{"formula": "orthorhombic SnGeSi2O8", "sg": "Immm, orthorhombic", "case": "at 12 GPa", "xc": "HSE06@PBE", "calculated band gap Eg [eV]": 5.03}
{"formula": "monoclinic Hg2Cd2SeTe3", "sg": "Cm, monoclinic", "case": "+2.25% shear strain between [100] and [010]", "xc": "RPBE", "remark": "doubtful: so small a gap may close between the k-points", "calculated band gap Eg [eV]": 0.02}
{"formula": "hexagonal MoWS4", "sg": "P-6m2, hexagonal", "observed": "MoWS4 (alloy, P63/mmc): band gap = 1.4 eV (photoluminescence at ambient conditions)", "xc": "PBE0", "calculated band gap Eg [eV]": 2.06}
{"formula": "LiNbO3-type MgSiO3", "observed": "MgSiO3 (enstatite, Pbca): band gap = 8.8 eV (300 K, normal-incidence specular reflectance)", "xc": "PBE0@PBE", "calculated band gap Eg [eV]": 7.74}
{"formula": "monoclinic TiLi5P3", "sg": "C2/c, monoclinic", "xc": "HSEsol", "calculated band gap Eg [eV]": 1.23}
{"formula": "monoclinic GeSi2N4", "sg": "P21/m, monoclinic", "case": "-0.8% biaxial strain in the (001) plane", "xc": "PBE+D3", "calculated band gap Eg [eV]": 3.63}
{"formula": "tetragonal Ti2La3N3O4", "sg": "I-4m2, tetragonal", "case": "at 12 GPa", "xc": "PBEsol+SOC", "calculated band gap Eg [eV]": 0.84}
{"formula": "Pb2ZrTiO6", "sg": "Pmm2", "case": "+1.5% biaxial strain in the (001) plane", "xc": "HSE06", "remark": "doubtful: the cells may differ in a second way, such as a distortion that only some of them made, so their differences needn't come from the stated change", "calculated band gap Eg [eV]": 3.73}
{"formula": "monoclinic HfSSe", "sg": "C2/m, monoclinic", "xc": "PBE0@PBE", "calculated band gap Eg [eV]": 2.00}
{"formula": "tetragonal SnLiKN2", "sg": "P-4m2, tetragonal", "case": "+1% biaxial strain in the (100) plane", "xc": "PBEsol+D3(BJ)", "calculated band gap Eg [eV]": 0.65}
{"formula": "Al4PAs3", "sg": "Pmm2", "xc": "PBE0", "calculated band gap Eg [eV]": 2.73}
{"formula": "orthorhombic Cd2Mg2SeTe3", "sg": "Amm2, orthorhombic", "case": "-1% uniaxial strain along [001]", "xc": "PBEsol", "calculated band gap Eg [eV]": 1.04}